Calculated properties

Calculations on Cd₂MnS₃ [P6₃mc, hexagonal] (+1% isotropic strain within the (11-20) plane) with HSE (remark: not the ground state) yield a volume of 25 Å³ per atom.

With MACE-MPA-0 (machine-learned potential), we obtain for GeSn4S5 [R-3m] a volume of 24 Å³ per atom.

With PET-OMAD-S (machine-learned potential), we obtain for NiPtSi₄ [P4/mmm, tetragonal] a volume of 15 Å³ per atom.

With r²SCAN+rVV10, we obtain for HfSn₄S₁₀ [C2/m, monoclinic] a volume of 23 Å³ per atom.

Calculations on Pb₂CdSnSe₄ [R3m, rhombohedral] (uniaxial strain ε = -1.6% along [0001]) with GGA-PBEsol yield a volume of 26 Å³ per atom.

With HISS, we obtain for TiRhCu₂ [P4/mmm, tetragonal] a volume of 13 Å³ per atom.

Calculations on La₂Ag₄ZnIn₃ [Amm2, orthorhombic] with HSE yield a volume of 24 Å³ per atom.

Calculations on Fr₃HCl₂ [P-3m1, trigonal] with AM05 yield a volume of 43 Å³ per atom.

With GGA-PBEsol, we obtain for C₂NbMo₃ [P-3m1, trigonal] a volume of 13 Å³ per atom.

Calculations on SrZrO₂S [P4mm, tetragonal] with GGA-PBEsol yield a volume of 18 Å³ per atom.

With r²SCAN, we obtain for Sn₂TaNbO₇ [Cm, monoclinic] a volume of 14 Å³ per atom.

Calculations on AgSnGaF₆ [P3, trigonal] (-3% isotropic strain within the (0001) plane) with r²SCAN yield a volume of 13 Å³ per atom.

With GGA-PBEsol, we obtain for Fr₂Rb₄IBr₅ [C2/m, monoclinic] a volume of 44 Å³ per atom.

With r²SCAN, we obtain for ordered CaS₀.₂Se₀.₈ [Immm, orthorhombic] a volume of 26 Å³ per atom.

Calculations on MgAg₂SnTe₄ [I-4, tetragonal] (uniaxial strain ε = -1.2% along [100]) with r²SCAN yield a volume of 34 Å³ per atom.

With GGA-PBEsol, we obtain for LiCuGa2Se4 [I-42m] a volume of 22 Å³ per atom.

With LDA+SOC, we obtain for Fr2KYCl6 [Fm-3m] a volume of 32 Å³ per atom.

Calculations on Sc₂Se₃ [R-3c, rhombohedral] with OFR2 yield a volume of 24 Å³ per atom.

With MS-B86bl, we obtain for Co₃Si [P6₃/mmc, hexagonal] (uniaxial strain ε = -2.4% along [0001]) a volume of 10 Å³ per atom.

With GGA-PBEsol, we obtain for Be₃Mn₃Se₄Te₂ [P3m1, trigonal] (remark: not the ground state) a volume of 21 Å³ per atom.

With r²SCAN, we obtain for Lu₂ScS₄ [Cm, monoclinic] a volume of 22 Å³ per atom.

With HSE06+D3, we obtain for YClBr2 [C2/m] a volume of 35 Å³ per atom.

Calculations on CsNCO [R3m, rhombohedral] with MACE-MPA-0 (machine-learned potential) yield a volume of 27 Å³ per atom.

Calculations on Ca₃SrNb₂O₉ [P-3m1, trigonal] with MACE-MPA-0 (machine-learned potential) yield a volume of 16 Å³ per atom.

Calculations on TlAsSe2 [R3m] with MACE-MPA-0 (machine-learned potential) yield a volume of 27 Å³ per atom. When TlAsSe2 (P21/c) is measured, the volume is 27.29 Å³/atom (293 K, diffraction).

With HSE, we obtain for La₂Sc₃P₄As [Imm2, orthorhombic] (+0.8% isotropic strain within the (010) plane) a volume of 23 Å³ per atom.

With r²SCAN+rVV10, we obtain for Ca₂PdNiZn [Imm2, orthorhombic] a volume of 20 Å³ per atom.

With r²SCAN, we obtain for SrPdFeGe₂ [F222, orthorhombic] (remark: doubtful) a volume of 19 Å³ per atom.

Calculations on NiCu [P-6m2, hexagonal] with CHGNet 0.3.0 (machine-learned potential) yield a volume of 11 Å³ per atom.

With HSE, we obtain for NbCuZn [Cmcm, orthorhombic] a volume of 15 Å³ per atom.

With DFT-LDA, we obtain for Sn3Pb3Si2 [P3m1] a volume of 31 Å³ per atom.

Calculations on CuMn₂InTe₄ [I-42m, tetragonal] with B3LYP yield a volume of 33 Å³ per atom.